DFT results

With DD-r²SCANH with spin-orbit coupling, we obtain for Cd2ZnTe2Se [Cmc21] a theoretical band gap of 1.8 eV.
Calculations on the (001) surface of La9Bi5O5 [P4/n] with RPBE yield a hydrogen adsorption energy calculated with the RPBE functional of -0.08 eV.
Calculations on a neutral copper-site vacancy (V_Cu) in CuBaS3 [P2_1/c] (Cu-rich conditions) with r2SCAN meta-GGA yield a formation energy of 0.1 eV.
Calculations on a (010) slab of Ga3Sr2 [Cmcm] with RPBE (remark: on (010), next to Ga and Sr) yield a RPBE energy of H2 fragments coadsorbed on neighboring sites of -0.30 eV.
With HSE06 hybrid DFT, we obtain for SnPbS2 [P2_1/m] a theoretical band gap of 1.2 eV. When SnPbS2 (Pnma) is measured, the optical gap is 1.05 eV.
With HSE06 hybrid DFT, we obtain for GaZnPS [R3m] a theoretical smallest direct band-gap energy Eg,dir of 2.77 eV, a calculated density of 4.06 g/cm3 and a decomposition energy ΔEd (compound minus competing phases) of 28 meV atom⁻¹.
Calculations on a (40-1) slab of eta2-AlCu with DFT (PBEsol) yield an E_surf of 1.5 J/m2.
Calculations on BiNi2Te [P-6m2] with DFT (PBEsol) yield a magnetic moment of 0.0 μB per atom.
With r2SCAN meta-GGA, we obtain for CdSiN2 [Pmc21] a calculated density of 5.90 g/cm3, a decomposition energy ΔEd (compound minus competing phases) of 105 meV atom⁻¹ and a cohesive energy of the solid of 4.47 eV atom⁻¹.
Calculations on SnGa2MgN4 [Pmn2_1] with HSE06 hybrid DFT yield a theoretical smallest direct band-gap energy Eg,dir of 2.56 eV and a theoretical band-gap energy (incl. SOC) of 2.56 eV.
Calculations on Cd4Te3Se [Pmm2] with r²SCANh yield a ΔEf of -0.7 eV atom⁻¹.
With r2SCAN meta-GGA, we obtain for Sc2GeTe [R-3m] a calculated density of 5.15 g/cm3, a decomposition energy ΔEd (compound minus competing phases) of 20 meV atom⁻¹, a cohesive energy of the solid of 4.73 eV atom⁻¹ and a density of states at the Fermi level of 0.13 per eV per atom.
Calculations on a (20-1) slab of CdTa18Ge11 [C2] with r2SCAN meta-GGA yield an E_surf of 1.7 J/m2.
Calculations on a (10-1) slab of ZnNiY2 [P2_1/m] with the study of adsorption in HSE06+D4 (starting from r²SCAN's structures) yield a HSE06+D4 adsorption energy of hydrogen of -0.99 eV, an E_ads of CH3 (HSE06+D4) of -0.14 eV and an E_ads(H) − E_ads(CH3) (HSE06+D4) of -0.85 eV.
With r2SCAN meta-GGA, we obtain for Bi3YO6 [Ia-3] a bulk modulus B0 of 129 GPa.
With r²SCANh, we obtain for CrNa2F4 [P2_1/c] a mean atomic volume of 13 A^3/atom. As measured, it has a volume of 12.92 Å³/atom (diffraction).
Calculations on barium bismuthate [Pm-3m] with r2SCAN meta-GGA yield a mean atomic volume of 17 A^3/atom. When BaBiO3 (C2/m) is measured, the volume is 16.42 Å³/atom (diffraction).
Calculations on Y2BeC2 [I4/mmm] with r²SCAN+rVV10 yield a shear modulus of 46 GPa and a Young's modulus of 122 GPa.
With r2SCAN meta-GGA, we obtain for a (130) slab of VBiSr2O6 [Cmc2_1] an E_surf of 0.6 J/m2.
Calculations on Ge4SiSe6 [Cc] with r²SCAN+rVV10 yield a lowest formation energy of an AB + BA antisite defect pair of 1.20 eV.
Calculations on a (001) slab of AgZr2Mg2 [I4/mmm] (sites: 1) with RPA, on RPBE's structures yield a ΔE_H* (RPA) of -0.16 eV.
Calculations on barium aluminate [P2_1/c] with r2SCAN meta-GGA yield a calculated density of 4.09 g/cm3, a decomposition energy ΔEd (compound minus competing phases) of 6 meV atom⁻¹ and a cohesive energy of the solid of 6.26 eV atom⁻¹. In experiments on BaAl2O4 (P63), the density is 3.99 g/cm³.
Calculations on Cu17Sc2 [P6_3/mmc] with r2SCAN meta-GGA yield a magnetic moment of 0.0 μB per atom.
With r²SCAN+rVV10, we obtain for Ga4GeSb2Te [I-42m] an electron DOS mass of 0.18 m_0, a hole density-of-states effective mass of 0.77 m_0, a smallest vertical gap to the next band up among states near the conduction band edge of 0.45 eV, a m*e along the lightest axis of 0.12 m_0, an electron effective mass in the heaviest direction of 0.13 m_0 and an abs(Ec↑ − Ec↓) of 0.00 eV.